Relaxed structures from a DFT study of Ti on Bi's site in Bi2Te3 (R-3m)

They can include metastable forms and reference structures, such as a clean host or a free molecule. Learned potentials proposed many of the starting structures, and made any amorphous part.

A periodic cell (Bi37Te57Ti, atomic moments summing to 0.9 μB), relaxed in r2SCAN+rVV10:
95
Lattice="-4.3949 10.1496 -10.4599 -15.3822 3.8061 0 -4.3949 12.687 10.4599" pbc="T T T"
Bi -17.583 12.685 -8.417
Bi -13.189 12.695 -8.419
Bi -8.793 12.691 -8.421
Te -4.397 7.608 -6.703
Te -15.383 11.419 -6.701
Te -10.991 11.421 -6.705
Te -6.595 11.424 -6.703
Te -17.578 15.233 -6.706
Te -13.162 15.25 -6.713
Te -8.788 15.235 -6.702
Te -10.984 6.342 -3.765
Te -6.587 6.349 -3.754
Te -17.575 10.156 -3.761
Te -13.178 10.15 -3.765
Te -8.783 10.153 -3.758
Te -4.387 10.155 -3.775
Te -15.37 13.958 -3.759
Te -6.584 13.957 -3.755
Te -17.572 17.762 -3.755
Te -8.795 17.763 -3.763
Te -10.951 13.942 -3.739
Te -13.193 17.748 -3.737
Bi -13.185 5.071 -2.054
Bi -6.586 8.892 -2.05
Bi -17.563 12.693 -2.064
Bi -8.791 5.079 -2.038
Bi -4.39 5.084 -2.04
Bi -15.37 8.874 -2.048
Bi -10.983 8.88 -2.041
Bi -13.171 12.678 -2.023
Bi -8.775 12.686 -2.036
Bi -19.772 16.499 -2.048
Bi -15.372 16.498 -2.043
Bi -10.972 16.491 -2.017
Bi -6.596 16.505 -2.039
Bi -17.587 20.309 -2.041
Bi -13.184 20.306 -2.032
Bi -8.792 20.299 -2.047
Te -0.003 0.002 0.002
Te -10.987 3.809 0
Te -6.59 3.825 0.002
Te -2.198 3.811 -0.005
Te -13.184 7.612 -0.007
Te -8.785 7.617 -0.008
Te -15.378 11.415 -0.016
Te -10.974 11.415 -0.003
Te -13.187 15.221 0
Te -8.79 15.213 0.006
Te -19.782 19.031 -0.004
Te -15.398 19.022 0.006
Te -10.989 19.027 0.008
Te -21.978 22.837 0.001
Te -17.585 22.84 0.003
Te -13.193 22.835 0.009
Te -4.386 7.787 0.083
Te -6.452 11.339 0.08
Te -17.713 15.139 0.084
Ti -4.393 10.143 1.819
Bi -10.983 6.349 2.036
Bi -15.389 6.352 2.041
Bi -6.566 6.383 2.034
Bi -8.752 10.148 2.045
Bi -17.598 10.178 2.04
Bi -13.186 10.15 2.04
Bi -11 13.946 2.049
Bi -6.585 13.913 2.041
Bi -15.418 13.951 2.045
Bi -17.606 17.718 2.037
Bi -8.792 17.746 2.045
Bi -13.197 17.754 2.044
Bi -19.787 21.554 2.045
Bi -15.397 21.557 2.047
Bi -10.995 21.564 2.044
Te -6.37 9.015 3.55
Te -17.794 12.807 3.531
Te -19.79 16.227 3.544
Te -15.396 8.902 3.754
Te -10.971 8.889 3.753
Te -13.21 12.686 3.76
Te -8.79 12.683 3.766
Te -15.395 16.484 3.761
Te -10.995 16.489 3.762
Te -6.589 16.465 3.757
Te -17.596 20.271 3.754
Te -13.192 20.297 3.763
Te -15.394 11.425 6.694
Te -10.985 11.426 6.705
Te -6.599 11.413 6.701
Te -17.589 15.217 6.689
Te -13.184 15.222 6.704
Te -8.792 15.257 6.728
Te -19.783 19.011 6.692
Bi -15.391 13.96 8.412
Bi -10.998 13.959 8.437
Bi -6.584 13.956 8.432

A periodic cell (Bi19Te30Ti, charge +1), relaxed in HSE06 with forces of up to 0.14 eV/Å left:
50
Lattice="-10.9873 3.8061 0 -2.1975 6.3435 -10.4599 -2.1975 -8.8809 -10.4599" pbc="T T T"
Bi -13.175 0 -18.861
Bi -8.754 -0.032 -18.913
Te -10.963 -1.262 -17.166
Te -13.197 2.532 -17.204
Te -6.601 -1.305 -17.144
Te -4.36 -2.478 -14.262
Te -13.179 -2.491 -14.216
Te -8.757 -2.497 -14.228
Te -6.567 1.319 -14.192
Te -13.166 5.12 -14.171
Te -8.813 5.092 -14.165
Te -10.953 1.279 -14.149
Bi -6.573 -3.793 -12.551
Bi -10.978 -3.795 -12.488
Bi -13.203 -0.007 -12.531
Bi -8.808 0.016 -12.519
Bi -4.401 0.022 -12.496
Bi -6.591 3.813 -12.465
Bi -10.964 3.866 -12.486
Bi -13.178 7.631 -12.472
Te -8.777 -5.07 -10.479
Te -10.982 -1.265 -10.464
Te -2.209 -8.857 -10.441
Te -4.399 -4.887 -10.367
Te -6.407 -1.389 -10.352
Te -8.791 2.54 -10.414
Te -4.4 2.528 -10.437
Te -11.002 6.33 -10.429
Te -6.599 6.347 -10.425
Te -2.386 -1.335 -10.283
Ti -4.394 -2.537 -8.653
Bi -2.225 -6.358 -8.46
Bi -8.768 -2.515 -8.444
Bi -6.606 1.223 -8.397
Bi -2.214 1.232 -8.359
Bi -11.036 1.287 -8.407
Bi -4.391 5.044 -8.37
Bi -8.788 5.053 -8.371
Te -6.318 -3.68 -7.025
Te -2.501 -3.68 -6.974
Te -4.423 -0.33 -6.895
Te -8.845 -0.041 -6.696
Te -6.605 3.726 -6.668
Te -2.195 3.77 -6.666
Te -11.007 3.762 -6.649
Te -4.38 2.558 -3.781
Te -2.185 -1.221 -3.744
Te -8.775 2.567 -3.748
Bi -2.205 1.267 -2.064
Bi -6.595 1.31 -2.013

A periodic cell (Bi19Te30Ti, charge -1, net moment 2 μB), relaxed in HSE06:
50
Lattice="-10.9873 3.8061 0 -2.1975 6.3435 -10.4599 -2.1975 -8.8809 -10.4599" pbc="T T T"
Bi -13.187 0 -18.863
Bi -8.773 0.025 -18.879
Te -10.996 -1.29 -17.16
Te -6.605 -1.288 -17.154
Te -13.192 2.517 -17.172
Te -13.172 -2.494 -14.227
Te -8.769 -2.489 -14.232
Te -4.362 -2.488 -14.239
Te -10.967 1.287 -14.172
Te -6.576 1.315 -14.233
Te -13.157 5.111 -14.198
Te -8.798 5.102 -14.202
Bi -10.986 -3.782 -12.497
Bi -6.568 -3.787 -12.509
Bi -13.177 0 -12.489
Bi -8.784 0.019 -12.515
Bi -4.393 0.017 -12.498
Bi -10.986 3.847 -12.465
Bi -6.618 3.818 -12.472
Bi -13.194 7.645 -12.488
Te -8.791 -5.069 -10.477
Te -10.985 -1.262 -10.483
Te -8.781 2.548 -10.451
Te -6.597 6.329 -10.468
Te -10.991 6.352 -10.453
Te -4.416 -4.973 -10.414
Te -6.492 -1.324 -10.418
Te -2.267 -1.282 -10.388
Te -4.402 2.533 -10.447
Ti -4.396 -2.545 -8.606
Bi -2.196 -6.302 -8.409
Bi -8.724 -2.554 -8.408
Bi -11.042 1.24 -8.395
Bi -6.569 1.203 -8.376
Bi -2.254 1.207 -8.378
Bi -8.797 5.048 -8.409
Bi -4.395 5.058 -8.398
Te -6.453 -3.778 -6.879
Te -2.357 -3.756 -6.857
Te -4.411 -0.197 -6.797
Te -8.809 -0.064 -6.673
Te -11.019 3.751 -6.673
Te -6.61 3.757 -6.679
Te -2.217 3.776 -6.683
Te -2.195 -1.217 -3.768
Te -8.772 2.577 -3.764
Te -4.379 2.572 -3.784
Bi -2.209 1.287 -2.059
Bi -6.596 1.292 -2.025
Te -0.009 -0.002 -0.014

A periodic cell (Bi19Te30Ti, net moment 1 μB), relaxed in HSE06:
50
Lattice="-10.9873 3.8061 0 -2.1975 6.3435 -10.4599 -2.1975 -8.8809 -10.4599" pbc="T T T"
Bi -13.181 0.005 -18.859
Bi -8.758 0.019 -18.885
Te -10.972 -1.267 -17.162
Te -6.6 -1.291 -17.15
Te -13.194 2.527 -17.176
Te -4.359 -2.477 -14.253
Te -13.178 -2.494 -14.219
Te -8.763 -2.491 -14.237
Te -10.953 1.295 -14.18
Te -6.581 1.325 -14.219
Te -13.16 5.117 -14.191
Te -8.805 5.093 -14.185
Bi -10.98 -3.784 -12.488
Bi -6.576 -3.776 -12.541
Bi -13.173 -0.002 -12.521
Bi -8.797 0.03 -12.531
Bi -4.405 0.025 -12.494
Bi -6.605 3.821 -12.451
Bi -10.976 3.867 -12.479
Bi -13.185 7.636 -12.475
Te -2.208 -8.865 -10.456
Te -8.787 -5.068 -10.477
Te -10.988 -1.257 -10.48
Te -4.397 -4.914 -10.393
Te -6.453 -1.359 -10.395
Te -8.778 2.544 -10.434
Te -4.401 2.53 -10.436
Te -10.997 6.339 -10.435
Te -6.594 6.345 -10.446
Te -2.329 -1.316 -10.337
Ti -4.397 -2.554 -8.65
Bi -2.205 -6.324 -8.44
Bi -8.747 -2.533 -8.426
Bi -6.601 1.199 -8.399
Bi -2.228 1.207 -8.377
Bi -11.039 1.258 -8.402
Bi -8.785 5.049 -8.387
Bi -4.394 5.052 -8.381
Te -6.394 -3.708 -6.932
Te -2.425 -3.709 -6.925
Te -4.425 -0.291 -6.858
Te -8.828 -0.057 -6.671
Te -6.603 3.729 -6.675
Te -11.004 3.76 -6.662
Te -2.208 3.767 -6.677
Te -2.188 -1.224 -3.755
Te -4.382 2.563 -3.782
Te -8.772 2.574 -3.75
Bi -2.208 1.259 -2.07
Bi -6.591 1.302 -2.017

A periodic cell (Bi19Te30Ti, charge -3), relaxed in HSE06:
50
Lattice="-10.9873 3.8061 0 -2.1975 6.3435 -10.4599 -2.1975 -8.8809 -10.4599" pbc="T T T"
Bi -8.709 0.033 -18.92
Bi -13.165 0.05 -18.905
Te -6.596 -1.292 -17.151
Te -10.937 -1.214 -17.212
Te -13.169 2.562 -17.199
Te -4.344 -2.467 -14.24
Te -13.097 -2.358 -14.248
Te -8.758 -2.444 -14.25
Te -10.835 1.341 -14.188
Te -6.509 1.331 -14.208
Te -13.102 5.171 -14.177
Te -8.92 5.039 -14.062
Bi -6.575 -3.859 -12.519
Bi -10.992 -3.723 -12.524
Bi -8.725 0.004 -12.532
Bi -4.36 0.019 -12.507
Bi -13.149 0.072 -12.517
Bi -13.201 7.665 -12.487
Bi -11.062 3.753 -12.363
Bi -6.641 3.799 -12.404
Te -8.773 -5.052 -10.484
Te -13.182 -5.039 -10.467
Te -4.363 -4.898 -10.481
Te -10.972 -1.219 -10.474
Te -6.547 6.352 -10.499
Te -6.434 -1.323 -10.427
Te -8.808 2.556 -10.403
Te -4.393 2.553 -10.445
Te -11.108 6.323 -10.34
Te -2.423 -1.308 -10.225
Ti -4.427 -2.608 -8.564
Bi -8.72 -2.511 -8.464
Bi -2.165 -6.264 -8.398
Bi -6.575 1.196 -8.37
Bi -11.057 1.306 -8.384
Bi -4.367 5.045 -8.385
Bi -8.76 5.101 -8.419
Bi -2.249 1.256 -8.265
Te -6.397 -3.747 -6.97
Te -2.482 -3.709 -6.9
Te -4.561 -0.463 -6.842
Te -8.83 -0.028 -6.716
Te -11.003 3.802 -6.655
Te -6.602 3.755 -6.675
Te -2.211 3.773 -6.635
Te -2.212 -1.172 -3.761
Te -4.411 2.518 -3.748
Te -8.757 2.607 -3.748
Bi -2.232 1.275 -2.067
Bi -6.716 1.227 -1.928

A periodic cell (Bi19Te30Ti, charge -3, net moment 2 μB), relaxed in HSE06 with forces of up to 0.11 eV/Å left:
50
Lattice="-10.9873 3.8061 0 -2.1975 6.3435 -10.4599 -2.1975 -8.8809 -10.4599" pbc="T T T"
Bi -8.718 0.049 -18.914
Bi -13.158 0.052 -18.907
Te -6.609 -1.299 -17.155
Te -10.928 -1.218 -17.217
Te -13.18 2.554 -17.197
Te -4.324 -2.45 -14.253
Te -13.096 -2.383 -14.259
Te -8.748 -2.468 -14.24
Te -10.873 1.348 -14.19
Te -6.54 1.33 -14.234
Te -13.105 5.149 -14.18
Te -8.888 5.065 -14.084
Bi -6.574 -3.849 -12.518
Bi -10.986 -3.722 -12.521
Bi -13.159 0.038 -12.525
Bi -8.752 0.02 -12.531
Bi -4.368 0.015 -12.519
Bi -13.207 7.659 -12.489
Bi -11.029 3.799 -12.384
Bi -6.627 3.785 -12.423
Te -13.183 -5.05 -10.47
Te -8.773 -5.043 -10.481
Te -4.344 -4.937 -10.493
Te -6.49 -1.299 -10.452
Te -10.975 -1.219 -10.474
Te -6.545 6.347 -10.51
Te -4.396 2.547 -10.444
Te -8.805 2.552 -10.425
Te -2.375 -1.272 -10.29
Te -11.109 6.315 -10.333
Ti -4.414 -2.566 -8.575
Bi -2.174 -6.273 -8.41
Bi -8.714 -2.515 -8.446
Bi -6.559 1.156 -8.353
Bi -11.083 1.304 -8.372
Bi -4.371 5.043 -8.385
Bi -8.743 5.095 -8.424
Bi -2.258 1.246 -8.274
Te -6.437 -3.762 -6.925
Te -2.388 -3.774 -6.828
Te -4.584 -0.331 -6.735
Te -8.834 -0.03 -6.702
Te -11.009 3.808 -6.658
Te -6.608 3.762 -6.683
Te -2.229 3.769 -6.632
Te -2.197 -1.194 -3.77
Te -4.421 2.521 -3.737
Te -8.76 2.603 -3.74
Bi -2.235 1.27 -2.07
Bi -6.7 1.24 -1.925

A periodic cell (Bi19Te30Ti, charge -2, net moment 3 μB), relaxed in HSE06:
50
Lattice="-10.9873 3.8061 0 -2.1975 6.3435 -10.4599 -2.1975 -8.8809 -10.4599" pbc="T T T"
Bi -13.168 0 -18.877
Bi -8.752 0.036 -18.895
Te -10.971 -1.273 -17.167
Te -6.6 -1.297 -17.163
Te -13.196 2.526 -17.179
Te -13.181 -2.509 -14.225
Te -8.767 -2.496 -14.226
Te -4.368 -2.494 -14.231
Te -10.96 1.285 -14.171
Te -6.578 1.308 -14.224
Te -13.151 5.113 -14.189
Te -8.811 5.089 -14.181
Bi -10.995 -3.774 -12.499
Bi -6.574 -3.8 -12.501
Bi -13.18 -0.011 -12.498
Bi -8.781 0.021 -12.522
Bi -4.384 0.014 -12.508
Bi -10.992 3.831 -12.458
Bi -6.629 3.801 -12.458
Bi -13.21 7.652 -12.486
Te -8.793 -5.073 -10.475
Te -10.984 -1.257 -10.484
Te -6.596 6.325 -10.47
Te -4.393 -4.959 -10.426
Te -6.495 -1.322 -10.427
Te -2.271 -1.282 -10.394
Te -8.788 2.544 -10.442
Te -4.403 2.532 -10.45
Te -11 6.36 -10.443
Ti -4.395 -2.543 -8.568
Bi -2.19 -6.312 -8.41
Bi -8.735 -2.548 -8.425
Bi -6.581 1.2 -8.377
Bi -2.239 1.211 -8.372
Bi -11.05 1.257 -8.387
Bi -4.385 5.049 -8.405
Bi -8.78 5.069 -8.404
Te -6.458 -3.769 -6.913
Te -2.354 -3.749 -6.865
Te -4.402 -0.199 -6.815
Te -8.813 -0.054 -6.686
Te -11.006 3.777 -6.678
Te -6.608 3.755 -6.685
Te -2.208 3.781 -6.688
Te -2.211 -1.213 -3.756
Te -8.778 2.575 -3.755
Te -4.384 2.559 -3.769
Bi -6.62 1.282 -2.017
Bi -2.223 1.271 -2.041
Te -0.003 0.003 -0.008

A periodic cell (Bi19Te30Ti, charge -3, net moment 2 μB), relaxed in HSE06 with forces of up to 0.11 eV/Å left:
50
Lattice="-10.9873 3.8061 0 -2.1975 6.3435 -10.4599 -2.1975 -8.8809 -10.4599" pbc="T T T"
Bi -13.157 0.032 -18.902
Bi -8.708 0.045 -18.927
Te -6.613 -1.313 -17.166
Te -10.934 -1.226 -17.209
Te -13.191 2.532 -17.197
Te -13.135 -2.434 -14.261
Te -8.753 -2.49 -14.224
Te -4.357 -2.494 -14.247
Te -10.88 1.328 -14.187
Te -6.555 1.314 -14.222
Te -13.107 5.129 -14.183
Te -8.859 5.067 -14.109
Bi -6.585 -3.851 -12.51
Bi -11.005 -3.734 -12.518
Bi -13.161 0.008 -12.536
Bi -8.757 0.024 -12.529
Bi -4.363 0.001 -12.541
Bi -13.212 7.662 -12.497
Bi -11.015 3.798 -12.407
Bi -6.634 3.777 -12.43
Te -8.796 -5.065 -10.472
Te -4.337 -4.944 -10.484
Te -10.983 -1.238 -10.482
Te -4.401 2.526 -10.454
Te -6.565 6.327 -10.495
Te -6.486 -1.316 -10.449
Te -8.802 2.541 -10.428
Te -11.069 6.33 -10.382
Te -2.324 -1.279 -10.344
Ti -4.398 -2.562 -8.578
Bi -8.727 -2.521 -8.456
Bi -2.188 -6.311 -8.411
Bi -6.587 1.16 -8.373
Bi -11.079 1.281 -8.365
Bi -4.376 5.02 -8.401
Bi -8.755 5.096 -8.407
Bi -2.242 1.225 -8.317
Te -6.449 -3.762 -6.964
Te -2.387 -3.773 -6.863
Te -4.477 -0.265 -6.798
Te -8.831 -0.046 -6.701
Te -6.612 3.746 -6.689
Te -11.004 3.793 -6.671
Te -2.228 3.757 -6.653
Te -2.207 -1.203 -3.764
Te -4.421 2.515 -3.738
Te -8.763 2.583 -3.743
Bi -6.678 1.239 -1.955
Bi -2.238 1.251 -2.043
Te -0.005 0.009 -0.013

A periodic cell (Bi19Te30Ti, charge +1), relaxed in DD-RSH-CAM with forces of up to 0.14 eV/Å left:
50
Lattice="-10.9873 3.8061 0 -2.1975 6.3435 -10.4599 -2.1975 -8.8809 -10.4599" pbc="T T T"
Bi -13.176 0 -18.851
Bi -8.757 -0.032 -18.903
Te -13.199 2.529 -17.176
Te -10.965 -1.264 -17.136
Te -6.603 -1.308 -17.115
Te -8.754 -2.494 -14.256
Te -4.358 -2.474 -14.293
Te -13.176 -2.49 -14.244
Te -10.951 1.282 -14.173
Te -6.565 1.324 -14.222
Te -13.163 5.122 -14.197
Te -8.812 5.096 -14.192
Bi -6.572 -3.793 -12.562
Bi -10.976 -3.795 -12.5
Bi -13.201 -0.007 -12.542
Bi -8.804 0.017 -12.53
Bi -4.401 0.021 -12.506
Bi -6.59 3.813 -12.476
Bi -10.964 3.864 -12.495
Bi -13.176 7.631 -12.483
Te -8.777 -5.069 -10.479
Te -10.981 -1.264 -10.466
Te -2.21 -8.858 -10.442
Te -4.401 -4.883 -10.362
Te -8.791 2.541 -10.413
Te -4.399 2.527 -10.437
Te -11.003 6.33 -10.429
Te -6.599 6.344 -10.425
Te -6.406 -1.392 -10.348
Te -2.389 -1.336 -10.277
Ti -4.396 -2.536 -8.649
Bi -2.225 -6.357 -8.45
Bi -8.768 -2.517 -8.433
Bi -6.608 1.224 -8.386
Bi -11.037 1.286 -8.395
Bi -4.394 5.044 -8.36
Bi -8.789 5.054 -8.36
Bi -2.214 1.236 -8.347
Te -6.313 -3.682 -7.006
Te -2.513 -3.677 -6.955
Te -4.424 -0.343 -6.876
Te -8.848 -0.045 -6.664
Te -6.608 3.722 -6.639
Te -11.008 3.76 -6.618
Te -2.197 3.77 -6.636
Te -2.183 -1.22 -3.772
Te -8.772 2.569 -3.776
Te -4.377 2.561 -3.81
Bi -2.203 1.269 -2.073
Bi -6.593 1.309 -2.023

A periodic cell (Bi19Te30Ti, charge -1, net moment 2 μB), relaxed in DD-RSH-CAM:
50
Lattice="-10.9873 3.8061 0 -2.1975 6.3435 -10.4599 -2.1975 -8.8809 -10.4599" pbc="T T T"
Bi -13.188 -0.001 -18.854
Bi -8.776 0.024 -18.869
Te -10.998 -1.296 -17.132
Te -6.606 -1.292 -17.124
Te -13.195 2.514 -17.147
Te -13.169 -2.493 -14.257
Te -8.767 -2.486 -14.262
Te -4.36 -2.483 -14.27
Te -6.573 1.321 -14.267
Te -10.968 1.292 -14.205
Te -13.153 5.113 -14.225
Te -8.792 5.108 -14.233
Bi -10.985 -3.782 -12.507
Bi -6.568 -3.787 -12.522
Bi -13.175 0.002 -12.503
Bi -8.783 0.022 -12.528
Bi -4.393 0.019 -12.51
Bi -10.983 3.847 -12.474
Bi -6.613 3.82 -12.485
Bi -13.194 7.643 -12.498
Te -8.791 -5.068 -10.476
Te -10.983 -1.261 -10.483
Te -6.596 6.329 -10.466
Te -10.992 6.351 -10.451
Te -4.416 -4.98 -10.421
Te -6.503 -1.318 -10.427
Te -2.259 -1.276 -10.395
Te -8.781 2.544 -10.448
Te -4.403 2.532 -10.445
Ti -4.399 -2.545 -8.59
Bi -2.198 -6.304 -8.402
Bi -8.728 -2.555 -8.4
Bi -11.044 1.239 -8.385
Bi -6.571 1.204 -8.365
Bi -2.254 1.208 -8.365
Bi -8.798 5.047 -8.398
Bi -4.397 5.057 -8.388
Te -6.471 -3.79 -6.837
Te -2.346 -3.769 -6.814
Te -4.412 -0.186 -6.754
Te -2.217 3.775 -6.654
Te -8.811 -0.067 -6.644
Te -11.021 3.748 -6.643
Te -6.613 3.754 -6.649
Te -2.194 -1.218 -3.8
Te -8.771 2.58 -3.792
Te -4.377 2.574 -3.816
Bi -2.207 1.289 -2.07
Bi -6.592 1.292 -2.037
Te -0.01 0 -0.013

A periodic cell (Bi19Te30Ti, net moment 1 μB), relaxed in DD-RSH-CAM:
50
Lattice="-10.9873 3.8061 0 -2.1975 6.3435 -10.4599 -2.1975 -8.8809 -10.4599" pbc="T T T"
Bi -8.762 0.015 -18.875
Bi -13.182 0.004 -18.849
Te -13.196 2.524 -17.15
Te -10.976 -1.271 -17.133
Te -6.602 -1.294 -17.122
Te -8.76 -2.487 -14.266
Te -4.358 -2.473 -14.284
Te -13.173 -2.493 -14.247
Te -10.952 1.3 -14.207
Te -6.577 1.331 -14.25
Te -13.159 5.117 -14.215
Te -8.801 5.098 -14.212
Bi -6.575 -3.776 -12.553
Bi -10.978 -3.784 -12.5
Bi -13.171 -0.001 -12.533
Bi -8.794 0.033 -12.544
Bi -4.406 0.025 -12.504
Bi -6.604 3.821 -12.462
Bi -10.973 3.866 -12.489
Bi -13.184 7.634 -12.485
Te -2.209 -8.864 -10.456
Te -8.786 -5.067 -10.477
Te -10.984 -1.256 -10.481
Te -4.4 -4.913 -10.39
Te -6.458 -1.358 -10.396
Te -8.78 2.542 -10.432
Te -4.401 2.53 -10.436
Te -10.996 6.339 -10.434
Te -6.594 6.343 -10.446
Te -2.325 -1.31 -10.339
Ti -4.399 -2.553 -8.641
Bi -2.205 -6.323 -8.43
Bi -8.747 -2.534 -8.416
Bi -6.604 1.2 -8.389
Bi -2.226 1.212 -8.366
Bi -11.042 1.258 -8.391
Bi -8.786 5.05 -8.376
Bi -4.396 5.052 -8.37
Te -6.399 -3.718 -6.904
Te -2.427 -3.712 -6.889
Te -4.423 -0.298 -6.836
Te -8.832 -0.059 -6.643
Te -6.607 3.725 -6.645
Te -11.006 3.757 -6.631
Te -2.21 3.766 -6.647
Te -2.187 -1.224 -3.783
Te -8.77 2.576 -3.778
Te -4.38 2.565 -3.812
Bi -2.207 1.261 -2.08
Bi -6.589 1.302 -2.028

A periodic cell (Bi19Te30Ti, charge -3), relaxed in DD-RSH-CAM:
50
Lattice="-10.9873 3.8061 0 -2.1975 6.3435 -10.4599 -2.1975 -8.8809 -10.4599" pbc="T T T"
Bi -13.175 0.048 -18.888
Bi -8.713 0.034 -18.909
Te -10.941 -1.216 -17.18
Te -13.177 2.555 -17.17
Te -6.603 -1.298 -17.118
Te -4.346 -2.467 -14.275
Te -13.104 -2.355 -14.277
Te -8.75 -2.437 -14.284
Te -10.831 1.349 -14.223
Te -6.508 1.343 -14.246
Te -13.098 5.166 -14.205
Te -8.913 5.044 -14.093
Bi -6.576 -3.849 -12.53
Bi -10.986 -3.723 -12.538
Bi -8.719 0.012 -12.543
Bi -4.363 0.02 -12.521
Bi -13.143 0.077 -12.534
Bi -13.194 7.664 -12.503
Bi -11.064 3.76 -12.374
Bi -6.635 3.801 -12.426
Te -2.199 -8.845 -10.467
Te -8.784 -5.056 -10.48
Te -4.357 -4.899 -10.483
Te -10.971 -1.218 -10.479
Te -6.546 6.351 -10.496
Te -6.437 -1.323 -10.427
Te -8.804 2.552 -10.399
Te -4.391 2.55 -10.444
Te -11.109 6.319 -10.338
Te -2.423 -1.309 -10.224
Ti -4.42 -2.605 -8.552
Bi -8.725 -2.514 -8.455
Bi -2.173 -6.269 -8.394
Bi -6.58 1.193 -8.361
Bi -11.058 1.296 -8.369
Bi -4.374 5.045 -8.37
Bi -8.766 5.094 -8.401
Bi -2.262 1.25 -8.261
Te -6.402 -3.743 -6.947
Te -2.462 -3.721 -6.864
Te -4.555 -0.435 -6.798
Te -8.832 -0.04 -6.678
Te -6.608 3.745 -6.639
Te -11.006 3.795 -6.621
Te -2.225 3.761 -6.599
Te -2.203 -1.166 -3.796
Te -4.415 2.52 -3.776
Te -8.747 2.613 -3.781
Bi -2.22 1.277 -2.073
Bi -6.701 1.233 -1.947

A periodic cell (Bi19Te30Ti, charge -3, net moment 2 μB), relaxed in DD-RSH-CAM:
50
Lattice="-10.9873 3.8061 0 -2.1975 6.3435 -10.4599 -2.1975 -8.8809 -10.4599" pbc="T T T"
Bi -13.176 0.051 -18.883
Bi -8.729 0.054 -18.907
Te -10.94 -1.218 -17.182
Te -13.193 2.54 -17.164
Te -6.624 -1.307 -17.125
Te -8.746 -2.467 -14.272
Te -4.338 -2.455 -14.284
Te -13.11 -2.388 -14.294
Te -6.557 1.345 -14.267
Te -10.879 1.363 -14.217
Te -13.098 5.15 -14.2
Te -8.859 5.078 -14.124
Bi -6.585 -3.849 -12.524
Bi -10.987 -3.723 -12.534
Bi -13.152 0.038 -12.549
Bi -8.752 0.024 -12.545
Bi -4.376 0.017 -12.54
Bi -13.203 7.667 -12.505
Bi -11.009 3.812 -12.39
Bi -6.619 3.791 -12.435
Te -2.204 -8.852 -10.466
Te -8.799 -5.055 -10.468
Te -4.336 -4.941 -10.506
Te -10.986 -1.224 -10.472
Te -6.547 6.348 -10.503
Te -6.495 -1.298 -10.448
Te -8.797 2.541 -10.411
Te -4.393 2.54 -10.44
Te -2.345 -1.261 -10.314
Te -11.099 6.32 -10.343
Ti -4.392 -2.569 -8.587
Bi -2.189 -6.283 -8.397
Bi -8.732 -2.518 -8.446
Bi -11.07 1.293 -8.358
Bi -4.385 5.039 -8.368
Bi -8.756 5.09 -8.4
Bi -6.569 1.161 -8.336
Bi -2.27 1.234 -8.269
Te -6.459 -3.753 -6.906
Te -2.364 -3.776 -6.789
Te -4.515 -0.293 -6.704
Te -8.828 -0.05 -6.661
Te -10.999 3.794 -6.624
Te -6.617 3.751 -6.644
Te -2.25 3.754 -6.591
Te -2.189 -1.183 -3.803
Te -4.431 2.525 -3.765
Te -8.749 2.61 -3.775
Bi -2.222 1.268 -2.068
Bi -6.678 1.249 -1.953

A periodic cell (Bi19Te30Ti, charge -2, net moment 3 μB), relaxed in DD-RSH-CAM with forces of up to 0.10 eV/Å left:
50
Lattice="-10.9873 3.8061 0 -2.1975 6.3435 -10.4599 -2.1975 -8.8809 -10.4599" pbc="T T T"
Bi -13.174 -0.002 -18.864
Bi -8.765 0.038 -18.88
Te -10.98 -1.274 -17.136
Te -6.603 -1.294 -17.132
Te -13.201 2.522 -17.145
Te -13.182 -2.508 -14.254
Te -8.771 -2.494 -14.258
Te -4.357 -2.49 -14.268
Te -6.581 1.314 -14.254
Te -10.971 1.281 -14.206
Te -13.15 5.117 -14.22
Te -8.797 5.094 -14.219
Bi -10.991 -3.778 -12.507
Bi -6.571 -3.793 -12.525
Bi -13.18 -0.009 -12.51
Bi -8.792 0.022 -12.526
Bi -4.383 0.017 -12.519
Bi -10.984 3.836 -12.477
Bi -6.628 3.803 -12.47
Bi -13.205 7.651 -12.495
Te -8.793 -5.068 -10.477
Te -10.983 -1.263 -10.48
Te -6.598 6.331 -10.463
Te -4.405 -4.972 -10.43
Te -6.507 -1.32 -10.431
Te -2.256 -1.275 -10.401
Te -8.786 2.539 -10.436
Te -4.403 2.529 -10.446
Te -10.995 6.357 -10.444
Ti -4.396 -2.537 -8.591
Bi -2.195 -6.304 -8.39
Bi -8.735 -2.559 -8.404
Bi -11.045 1.249 -8.371
Bi -6.575 1.199 -8.361
Bi -2.241 1.212 -8.37
Bi -8.784 5.061 -8.392
Bi -4.391 5.051 -8.391
Te -6.462 -3.777 -6.858
Te -2.356 -3.744 -6.821
Te -4.392 -0.199 -6.765
Te -8.813 -0.061 -6.651
Te -6.612 3.754 -6.656
Te -2.212 3.778 -6.665
Te -11.002 3.775 -6.647
Te -2.208 -1.222 -3.789
Te -8.774 2.573 -3.788
Te -4.379 2.56 -3.809
Bi -2.218 1.27 -2.06
Bi -6.606 1.293 -2.041
Te -0.005 0.004 -0.009
